Computed values

DFT-PBE run on TiSb2 [I4/mcm, tetragonal] finished: volume = 21.9 Å³ per atom [experimental value: volume = 21.51 Å³/atom (293 K, diffraction)]
DFT-PBEsol run on Zn4Se2STe [Pm], neutral Te-on-Se antisite (site 1 of 2), 32-atom cell finished: average outward movement of the atoms coordinating the defect site = 0.123 Å, largest host-atom relaxation distance = 0.141 Å
PET-OMAD-S (machine-learned potential) run on CaAl2PbSi [P3m1] finished: lowest zone-centre optic mode frequency (negative when imaginary) = 65.39 cm-1
PBE+D3 run on stishovite (SiO2), (110) slab, film 15.0 angstroms in thickness finished: ionization energy = 7.91 eV [experimental value: SiO2 (amorphous): ionisation energy = 9.4 eV]
DFT-PBEsol run on anti-ThCr2Si2-type BiLa2O2 (remark: doubtful) finished: D(E) averaged from about 0.2 eV below to about 0.2 eV above EF = 0.156 states/eV per atom
DFT-PBE run on MgSiO3 [C2/m, monoclinic] (remark: without LO-TO splitting) finished: highest phonon wavenumber at q = 0 (without LO–TO splitting) = 1006 cm-1 [experimental value: MgSiO3 (R-3): highest zone-centre phonon = 802 cm⁻¹ (powder, 293 K, Raman spectroscopy)]
DFT-PBEsol run on PbCd [R-3m, rhombohedral], (11-20) slab, film 11.8 angstroms in thickness finished: D(E) averaged from about 0.2 eV below to about 0.2 eV above EF = 0.501 states/eV per atom
DFT-PBE run on CdCsF3 [R-3m, rhombohedral], Ca_Cs center, ε_biaxial = +3%, strain plane (111) in the ordered-cell basis, doping level 1/8 (remark: doubtful) finished: substitution energy E_sub = -0.30 eV
DFT-PBE run on CrB4 [Immm, orthorhombic], (110) slab, film 9.7 angstroms in thickness (remark: doubtful: it includes the strain energy of another functional's geometry) finished: surface energy γ = 2.34 J/m²
PBE+D3 run on ordered Si0.5Ge2.5N4 [I-4, tetragonal], V_Ge[0] center (site 1 of 2), 28 atoms/cell finished: total spin magnetic moment of the cell = 4 Bohr magnetons, largest atomic spin magnetic moment = 0.705 Bohr magnetons
DFT (LDA) run on ordered Sc0.5In0.25Al0.25N [Pmm2, orthorhombic], Sn_Al center, substituted fraction x = 1/4 (remark: doubtful: it includes the strain energy of another functional's geometry) finished: substitution energy E_sub = 3.45 eV
DFT-PBEsol run on Ba2NbRuO6 [Fm-3m] finished: magnetization M = 0.10 μ_B/atom
DFT-PBE run on Ge2ScSbTe5 [Cm, monoclinic], (010) slab, film 11.9 angstroms in thickness finished: EA = 3.86 eV
DFT-PBE run on cubic BAs, (110) slab, film 10.2 angstroms in thickness finished: mean nearest-neighbor separation = 2.052 Å, film thickness t from the outermost nuclear positions = 8.857 Å, minimum distance between any two atoms = 2.011 Å
DFT-PBE run on FeNi [R-3m, rhombohedral], (11-20) slab, film 6.3 angstroms in thickness finished: magnetization M = 1.72 μ_B/atom
PET-OMat-S (machine-learned potential) run on SiGe7 [P-43m] finished: volume = 23.4 Å³ per atom
revPBE run on zinc-blende CdTe, (110) slab, film 11.4 angstroms in thickness finished: EA = 3.54 eV [experimental value: CdTe (F-43m): electron affinity = 4.28 eV (p-type)]
SevenNet-0 (machine-learned potential) run on Bi3Ca8SbO2 [Amm2, orthorhombic] finished: volume = 26.9 Å³ per atom
DFT-PBEsol run on hydrophilite (CaCl2), (010) slab, film 16.0 angstroms in thickness finished: surface energy γ = 0.28 J/m²
PBE0@PBE run on ordered BiSbSe0.5Te2.5, Bi_Sb[0] center in a sheet, 20 atoms/cell finished: EA = 4.08 eV
DFT-PBE run on ordered ScAl0.5Ga0.5O3 [Cm, monoclinic] finished: ΔEf = -2.89 eV per atom
DFT (r2SCAN) run on Ge2Si3 [C2/m], Ga substituting for Ge (next to 1 Ge and 3 Si), 1 in 12 finished: a = 12.99 Å, cell parameter along the b axis = 3.902 Å, lattice parameter c = 9.551 Å, ⟨dNN⟩ (dopant site, 4-fold coordination) = 2.403 Å, relative change in mean atomic volume = 0.010 %
PET-OMAD-S (machine-learned potential) run on ordered BiBr2.5Cl0.5, atomically thin sheet (remark: doubtful: the cell and its end members may not have kept one structure) finished: E_mix (reference: BiBr3 and BiCl3 sheets of the same type) = 0.409 meV/atom
DFT (r2SCAN) run on TiS2 [P-3m1, trigonal], atomically thin sheet, 5-layer stack finished: D(E) averaged from about 0.2 eV below to about 0.2 eV above EF = 0.086 states/eV per atom
DFT-PBE run on ordered Mg0.5Zn0.5O [P3m1, trigonal], (11-20) slab, film 4.9 angstroms in thickness finished: ionization energy = 5.52 eV
DFT-PBEsol run on diamond-cubic Ge, (111) slab, 19.7 Å slab, dangling bonds saturated with H finished: calculated lowest direct band-gap energy E_dir = 0.231 eV
DFT-PBE run on In3SbAs2 [Cmc21, orthorhombic] (remark: doubtful: it includes the strain energy of another functional's geometry) finished: ΔEf = -0.17 eV per atom
PET-OMat-S (machine-learned potential) run on AlBaGe [P-6m2, hexagonal], V_Al[0] center, pure-element reservoirs, 24-atom supercell finished: formation enthalpy = 0.89 eV
PBE+D3(BJ) run on Mo2WTaSe8 [Pmm2, orthorhombic], W_Mo[0] center (site 2 of 2), pure-element reservoirs, 24-atom supercell finished: formation enthalpy = 0.38 eV
PBE+D3(BJ) run on HfSeS [P-3m1, trigonal], As_Se center (site 1 of 2), substituted fraction x = 1/16 finished: substitution energy E_sub = 1.97 eV
rev-vdW-DF2 run on Al3GaIn2P6 [Cm, monoclinic] finished: hole effective mass mh* harmonically averaged over directions = 0.255 mₑ
SevenNet-0 (machine-learned potential) run on Sr2Pd4BiAsP2 [Amm2] finished: Hill-averaged shear modulus GH = 15.95 GPa, polycrystalline Young's modulus (Hill) = 44.81 GPa, maximum phonon frequency at Γ (simulation cell) = 263.4 cm-1, isotropic Poisson ratio (VRH) = 0.404, aggregate compressional wave velocity VP = 3.648 km s⁻¹, transverse wave speed cT in a polycrystalline solid = 1.463 km s⁻¹